Crystal, Space group, Case, measured, Method, Remark, Result
rocksalt HfN, Fm3̄m, +1.6% uniaxial strain parallel to [111], unstrained HfN (Fm-3m): volume 11.53 Å³/atom (diffraction), DFT-LDA, -, cell volume per atom 11 Å3/atom
tetragonal Ti-Ru-In compound Ti₄Ru₃In, P4/mmm, -, -, DFT (PBEsol), -, formation energy from the elements -0.5 eV per atom
trigonal InBNP, P3m1, under 2.5 GPa pressure, -, HSE06 hybrid DFT, -, unit cell dimension a 3.327 Å; c 5.641 Å; density ρ 5.238 g/cm^3; mean distance to the closest neighbouring atom 1.808 Å; shortest center-to-vertex distance in the B coordination polyhedron 1.531 Å; first-shell B bond distance (max.) 1.531 Å
rhombohedral Mg-Rh-In compound Mg₂RhIn₃, R3̄m, -, -, PET-MAD-S 1.6 (machine-learned potential), -, G_VRH 28.57 GPa; Hill Young's modulus EH 76.60 GPa; elastic stiffness constant C11 104.3 GPa; elastic stiffness constant C12 61.21 GPa; elastic stiffness constant C13 60.83 GPa; elastic stiffness constant C33 159.1 GPa
rhombohedral magnesium lead tin sulfide (MgPb₂Sn₂S₅), R3m, -, -, r2SCAN meta-GGA, -, lowest optical-branch frequency at the BZ center (negative for an imaginary mode) 24.11 cm^-1
rhombohedral lead cadmium tin sulfide (Pb₃CdSnS₅), R3m, "[0001] axis strained by +1%, remaining dimensions unchanged", -, r²SCAN+rVV10, -, calculated minimum direct energy gap 0.580 eV
cubic aluminum vanadium oxide (AlVO₄), F4̄3m, under 6 GPa pressure, -, SCAN+rVV10, -, cell volume per atom 20 Å3/atom
rhombohedral Al₃GaBAs₅, R3m, -, -, DFT (PBEsol), without LO-TO splitting, top zone-centre optical mode 632 cm^-1
Ni4GaAs3, P-6m2, -, -, DFT-LDA, -, mean density of states in a window of roughly ±0.2 eV centred on EF 0.565 states/eV per atom
MgZnSSe, Pmm2, -, -, DFT (PBEsol), -, formation energy from the elements -1.0 eV per atom
orthorhombic Mg₂Cd₃STe₄, Imm2, -, -, DFT (PBEsol), -, harmonic mean of the directional hole effective masses 0.313 m₀; G_VRH 13.25 GPa; Hill Young's modulus EH 35.96 GPa; Poisson's ratio νH in the Hill approximation 0.358; longitudinal wave velocity of the polycrystalline aggregate 3.507 km/s
SrIr3Ga2, P6/mmm, -, -, optB86b-vdW, -, formation energy from the elements -0.5 eV per atom
hexagonal barium copper antimonide (BaCuSb), P6̄m2, -, -, vdW-DF2, -, cell volume per atom 32 Å3/atom
orthorhombic YNaSeTe, I2₁2₁2₁, (001) plane strained biaxially by -1.6%, -, TASK, -, calculated minimum direct energy gap 3.770 eV
AgGaSe2, P-4m2, -, "AgGaSe2 (I-42d): formation enthalpy -239.4 kJ/mol (298 K, EMF)", RPA@r²SCAN, -, formation energy from the elements -0.5 eV per atom
trigonal hafnium platinum selenide (Hf₃PtSe₈), P3̄m1, -, -, HISS, -, calculated minimum direct energy gap 1.995 eV
orthorhombic AlGa₂ZnIr₂Ti₃, Amm2, -, -, SevenNet-0 (machine-learned potential), -, cell volume per atom 15 Å3/atom
trigonal Sc-Pt-Ga compound Sc₂PtGa₃, P3m1, -, -, PET-MAD-S 1.6 (machine-learned potential), -, lowest optical-branch frequency at the BZ center (negative for an imaginary mode) 99.51 cm^-1
tetragonal Ru-Ir-Ag compound Ru₂Ir₃Ag, P4/mmm, -, -, DFT (PBEsol), -, cell volume per atom 14 Å3/atom
tetragonal iridium nickel antimonide (IrNiSb), P4/nmm, -, -, PET-OMat-S (machine-learned potential), -, cell volume per atom 16 Å3/atom
rhombohedral rubidium gadolinium indium iodide (RbGdIn₂I₆), R3, -, -, r2SCAN meta-GGA, -, Debye temperature ΘD from the average sound velocity 61.02 K
Ag2In2Se3S, C2, -, -, PET-OMat-S (machine-learned potential), -, formation energy from the elements -0.4 eV per atom
rhombohedral CdHgSTe, R3m, -, -, Stillinger-Weber (force field), -, elastic stiffness constant C44 20.09 GPa; Poisson's ratio νH in the Hill approximation 0.317; longitudinal wave velocity of the polycrystalline aggregate 3.386 km/s; polycrystalline transverse sound velocity 1.754 km/s; Debye temperature ΘD from the average sound velocity 190.1 K
rhombohedral Zr₂SbS, R3m, -, -, r²SCAN+rVV10, -, calculated bandgap 0.0 eV